DFT results

Q: What does LDA give for Se2Zr (P-3m1, no. 164) (under 3 GPa)?
A: The volume is 22 Å³/atom.

Q: What does r2SCAN give for HfTi2Mo3N6 (P3m1) (+1.6% biaxial strain in the (0001) plane)?
A: The volume is 10 Å³/atom.

Task: estimate the GFN1-xTB (tight binding) result for zinc-blende InP (F-43m) (-1.2% biaxial strain in the (001) plane).
Answer: volume 26 Å³/atom
When unstrained InP (F-43m) is measured, the volume is 25.41 Å³/atom (diffraction).

Q: What does PET-OMat-S (machine-learned potential) give for EuSn3 (P4/mmm, no. 123)?
A: The volume is 27 Å³/atom.

Task: estimate the PBE result for IrMn3 (P6_3/mmc, no. 194).
Answer: volume 12 Å³/atom

Task: estimate the r2SCAN result for ordered Zr0.5Ti0.5S2 (P-4m2, no. 115) (under 12 GPa).
Answer: volume 18 Å³/atom

Q: What does PBE give for Pb6SSe2Te3 (C2) (+0.8% biaxial strain in the (100) plane)?
A: The volume is 33 Å³/atom.

Q: What does PET-MAD-S 1.6+D3(BJ) (machine-learned potential) give for ordered Ba0.25Sr0.75F2 (R-3m, no. 166)?
A: The volume is 17 Å³/atom.

Q: What does PBE give for HfCo2 (Fd-3m) (at 3 GPa)?
A: The volume is 13 Å³/atom.
In the lab, HfCo2 (Fd-3m) at ambient pressure shows a volume of 13.68 Å³/atom (diffraction).

Task: estimate the PET-MAD-S 1.6 (machine-learned potential) result for Ir2LiZr (Fm-3m, no. 225) (under 2 GPa).
Answer: volume 15 Å³/atom

Task: estimate the GFN1-xTB (tight binding) result for ordered W0.5Mo0.5S0.75Se1.25 (Pm, no. 6) ((001) biaxial strain, ε = -2.4%).
Answer: volume 18 Å³/atom

Q: What does PBE give for Cd3In (R-3m, no. 166)?
A: The volume is 24 Å³/atom.

Q: What does rigid-ion Morse (force field) give for ordered Sn0.5Ge0.25Si0.25O2 (Pm, no. 6) ((001) biaxial strain, ε = +0.75%)?
A: The volume is 10 Å³/atom.

Q: What does PET-OMat-S (machine-learned potential) give for ordered In0.2Ga0.8P (R3m, no. 160)?
A: The volume is 22 Å³/atom.

Q: What does PBE give for In2LiMg2Ni3 (P-4m2, no. 115)?
A: The volume is 15 Å³/atom.

Q: What does PET-OMat-S (machine-learned potential) give for AuCo3 (Pm-3m, no. 221) (+3% axial strain in the [111] direction)?
A: The volume is 13 Å³/atom.

Task: estimate the rigid-ion Morse (force field) result for Ge2O8SiZr (C2, no. 5).
Answer: volume 19 Å³/atom

Q: What does PET-OMAD-S+D3(BJ) (machine-learned potential) give for ordered Mg0.5Zn0.5O (P3m1, no. 156)?
A: The volume is 12 Å³/atom.

Task: estimate the MACE-MPA-0 (machine-learned potential) result for L11 NiCu (R-3m).
Answer: volume 11 Å³/atom

Task: estimate the MACE-MPA-0 (machine-learned potential) result for WGeTi (C2/m) (remark: doubtful).
Answer: volume 16 Å³/atom

Task: estimate the PBE result for Ni6Rh3Sr2 (R-3c, no. 167).
Answer: volume 17 Å³/atom

Q: What does LDA give for C5PbSi5Sn (P3m1, no. 156)?
A: The volume is 13 Å³/atom.

Task: estimate the PBEsol result for ordered Mg0.5Cd0.5GeO2 (R3m, no. 160).
Answer: volume 14 Å³/atom

Task: estimate the r2SCAN result for Al4CoNiPt2 (Pm, no. 6).
Answer: volume 13 Å³/atom